Simulation summary

## Y2Ni3MnGe4 in P-4m2, no. 115, biaxial ε∥ = -2.4%, (001) plane
r²SCAN results
cell volume per atom: 16.0 Å³ per atom

## Ge4Si5C3 in Pm, at 8 GPa
r²SCAN results
lattice parameter a: 6.056 Å
unit cell dimension b: 3.482 Å
c lattice constant: 8.541 Å
ρ_calc: 4.306 g/cm³
nearest-neighbor distance averaged over all atoms: 2.011 Å
shortest C–neighbor distance in the first coordination shell: 1.879 Å

## MoRu8 in I4/mmm, on the lattice of MoNi8
PBEsol results
electronic DOS in a window of about ±0.2 eV centered on the Fermi energy: 0.741 states/eV per atom

## C5H4N2O2 in P2_1/m, no. 11
optB88-vdW results
calculated minimum direct band gap: 2.772 eV

## PbRhO3 in P6_3/mmc, no. 194, lattice fixed to that of BaRhO3
MS-B86bl results
remark: doubtful
extinction coefficient k at 193 nm: 1.908

## ordered PbCd2Se1.5Te1.5 in Cm, no. 8, at 1.5 GPa
r²SCAN results
mh* (harmonic average over directions): 0.702 m_e

## K2AgAuS2 in C2/m, no. 12
PBEsol results
aggregate shear-wave velocity VS: 1.426 km s⁻¹
θD from the mean sound velocity: 159.1 K

## NaHf2Cl6 in P-31m, no. 162
HSE06 results
remark: doubtful: it includes the strain energy of another functional's geometry
formation energy: -1.58 eV atom⁻¹

## YS2 in P21/c
r²SCAN results
bulk modulus B: 85 GPa

## ordered W0.5Mo0.5Se2 in Amm2, no. 38
HSE06+D3 results
calculated bandgap: 1.50 eV
observed: W0.5Mo0.5Se2 (monolayer, P63/mmc): optical gap 1.63 eV (monolayer, 12 K, photoluminescence)

## ScIrCoGe in F-43m, no. 216, lattice fixed to that of ScIrCoSn
r²SCAN results
bulk modulus B: 98 GPa

## Sb2AlP2As in I4/mmm, no. 139
PBEsol+D3(BJ) results
formation energy: -0.05 eV atom⁻¹

## Ti2Cu3 in P4/nmm, no. 129, under biaxial strain of +3.6% in the (001) plane, other dimensions fixed
r²SCAN results
remark: doubtful
strain energy: 33.39 meV atom⁻¹

## La2Zr2O7 in Fd-3m, no. 227, biaxial ε∥ = -2%, (001) plane
r²SCAN results
mh* (harmonic average over directions): 0.829 m_e
strain energy: 11.21 meV atom⁻¹
half-trace of the in-plane stress tensor (compression negative): -6.374 GPa

## MnV2S2Se2 in C2/m, no. 12, spin spiral, turn angle 120°
PBEsol results
net magnetic moment μ: 0.00 μB/atom

## MoRu6Co in Cmm2, no. 35, -0.8% strain applied along the [010] axis
MACE-MPA-0 (machine-learned potential) results
cell volume per atom: 13.7 Å³ per atom

## UNiCu4 in F-43m, no. 216
PBEsol results
lowest zone-center optical phonon frequency (negative if imaginary): 96.01 cm-1

## MnRhCoGe in F-43m, no. 216, +1% strain applied along the [111] axis
HSE06 results
calculated bandgap: 0.00 eV

## Cs2TlAlCl6 in Fm-3m, no. 225, biaxial ε∥ = +0.75%, (111) plane
TASK results
calculated minimum direct band gap: 6.042 eV

## Al2TaC2 in Immm, at 1.5 GPa
HSE06 results
cell volume per atom: 11.7 Å³ per atom

## AgHg2GaTe4 in I-42m, no. 121, under biaxial strain of -2.25% in the (001) plane, other dimensions fixed
r²SCAN results
strain energy: 10.30 meV atom⁻¹
half-trace of the in-plane stress tensor (compression negative): -2.309 GPa

## Rb3NiO2 in P4_2/mnm, no. 136, +0.75% strain applied along the [110] axis
r²SCAN results
lattice parameter a: 6.322 Å
c lattice constant: 7.242 Å
ρ_calc: 3.983 g/cm³
nearest-neighbor distance averaged over all atoms: 2.303 Å
shortest O–neighbor distance in the first coordination shell: 1.759 Å
maximum first-shell O–neighbour separation r_max: 1.760 Å

## Ti4NbCN4 in R3m, no. 160
PBEsol results
electronic DOS in a window of about ±0.2 eV centered on the Fermi energy: 0.387 states/eV per atom

## AgSbTe2 in Cmmm
PET-MAD-S 1.6 (machine-learned potential) results
polycrystalline shear modulus in the Voigt-Reuss-Hill approximation: 23.07 GPa
VRH Young's modulus: 59.81 GPa
Poisson's ratio νH in the Hill approximation: 0.296
longitudinal acoustic velocity (polycrystalline average): 3.326 km s⁻¹
aggregate shear-wave velocity VS: 1.790 km s⁻¹
θD from the mean sound velocity: 196.0 K
observed: AgSbTe2 (alloy, Fm-3m): longitudinal speed of sound 2.758 km/s (97% dense, ultrasonic pulse-echo), transverse speed of sound 1.629 km/s (97% dense, ultrasonic pulse-echo)

## ordered Sr0.5Ca0.5AuIn4 in Pmm2, no. 25
PET-OMat-S (machine-learned potential) results
polycrystalline shear modulus in the Voigt-Reuss-Hill approximation: 5.76 GPa
VRH Young's modulus: 16.45 GPa
Poisson's ratio νH in the Hill approximation: 0.428
longitudinal acoustic velocity (polycrystalline average): 2.473 km s⁻¹
aggregate shear-wave velocity VS: 0.878 km s⁻¹
θD from the mean sound velocity: 99.40 K

## ordered Cd0.5Hg0.5GeP1.5As0.5 in P1, no. 1
MACE-MPA-0 (machine-learned potential) results
formation energy: -0.03 eV atom⁻¹

## Ge3SiC4 in Pm
PBEsol results
electronic DOS in a window of about ±0.2 eV centered on the Fermi energy: 0.209 states/eV per atom

## CuO in Cmce, +2.25% shear strain between [010] and [100]
r2SCAN+rVV10 results
nearest-neighbor distance averaged over all atoms: 1.962 Å
shortest O–neighbor distance in the first coordination shell: 1.962 Å
maximum first-shell O–neighbour separation r_max: 1.966 Å

## epsilon-O, at 6 GPa
vdW-DF2 results
cell volume per atom: 10.2 Å³ per atom

## YAg2Ga2 in I4/mmm, on the lattice of YAg2Si2
PET-OMAD-S (machine-learned potential) results
elastic stiffness constant C44: 48.76 GPa
Poisson's ratio νH in the Hill approximation: 0.368

## CuAlTe2 in Ama2, no. 40
PBE0 results
remark: doubtful: it includes the strain energy of another functional's geometry
E − E(I-42d ordering): 43.22 meV atom⁻¹

## Fe3Co2Mn in P-3m1, no. 164
PBEsol results
electronic DOS in a window of about ±0.2 eV centered on the Fermi energy: 1.014 states/eV per atom
spin polarization near the Fermi level: 26.73 %
largest single-site spin moment (m_max): 2.545 μ_B